[r²SCAN+rVV10] 2H-tungsten disulphide, sheet, 2 layers: CBM depth below vacuum = 3.95 eV; vs observed: WS2 (R3m): electron affinity 3.62 eV (film, 1 layer, inverse photoemission with UPS)
[LAK] rutile-type silicon dioxide (1 0 0), 12.6 Å film: CBM depth below vacuum = 3.49 eV; vs observed: SiO2 (phase not stated): electron affinity 0.9 eV